Compound; Space group; Case; Functional; Remark; Result; experimental value
LiNbO2 (lithium niobite); P3m1; -; PBE; -; density of states within about 0.4 eV of the Fermi level 0.270 states/eV per atom; -
SrBiO2I; Cmcm; -; PBEsol; -; bulk modulus 41 GPa; -
NbRu; P4/mmm; strained +1.2% in shear between [110] and [001]; PBEsol; -; "density of states within about 0.2 eV of the Fermi level 1.162 states/eV per atom; mean Fermi velocity 4.634 10⁵ m/s; energy relative to the unstrained cell 0.379 meV/atom; shear stress 0.647 GPa"; -
Bi2SeTe2; -; sheet, +2% in-plane uniaxial strain perpendicular to the shortest lattice vector; HSE06@PBE; -; theoretical smallest direct gap 1.668 eV; -
In2Ga2AlSb5; Imm2; -; SevenNet-l3i5 (machine-learned potential); -; volume 32.4 Å³/atom; -
InTe2; P-3m1; -2% biaxial strain in the (001) plane; PBEsol; -; density of states within about 0.2 eV of the Fermi level 0.598 states/eV per atom; -
NiCu3; C2/m; biaxially strained by +1.5% in the (001) plane; PBEsol; -; volume 11.2 Å³/atom; -
Ti2NbPt; Fm-3m; -; r²SCAN; -; "density of states within about 0.2 eV of the Fermi level 1.020 states/eV per atom; mean Fermi velocity 2.825 10⁵ m/s; shear modulus (Hill average) 65.38 GPa; Young's modulus (Hill average) 175.1 GPa; elastic constant C11 297.5 GPa; elastic constant C12 123.8 GPa"; -
TaNbC; P3m1; -; PBEsol; doubtful: the k-mesh, or the interpolation on it, may be too coarse; density of states within about 0.2 eV of the Fermi level 0.288 states/eV per atom; -
Zr4S5Se3; -; sheet; HSE06; -; electron affinity 5.03 eV; -
HfVCN; R3m; -; PBE; -; "density of states within about 0.2 eV of the Fermi level 0.462 states/eV per atom; mean Fermi velocity 3.919 10⁵ m/s"; -
ZrTaSiGe; Pmn21; -; PBE; -; "density 8.785 g/cm³; mean distance to the nearest neighbour 2.656 Å; lattice constant a 3.714 Å; lattice constant b 7.780 Å; lattice constant c 4.879 Å; mean distance from the Zr site to its 11 nearest neighbours 2.952 Å"; -
B2 ruthenium monoaluminide; Pm-3m; -; PBE; -; "elastic constant C44 124.3 GPa; Poisson's ratio (Hill average) 0.277; longitudinal speed of sound in a polycrystal 6.634 km/s; transverse speed of sound in a polycrystal 3.683 km/s; elastic Debye temperature 512.1 K"; Poisson's ratio 0.28 (polycrystal, experimental column of Table 8)
LaY3O6; Cm; -0.8% uniaxial strain along [001]; PBEsol; -; "hole mass (harmonic mean over directions) 1.010 m_e; energy relative to the unstrained cell 0.254 meV/atom; uniaxial stress, positive in tension -0.517 GPa"; -
zinc-blende GaSb; F-43m; +1% uniaxial strain along [111]; MACE-MPA-0 (machine-learned potential); -; volume 30.0 Å³/atom; -
MnNi3Al2; I4/mmm; I4/mmm chemical order, 56% hetero-pairs; PBEsol; -; net moment 0.68 μB/atom; -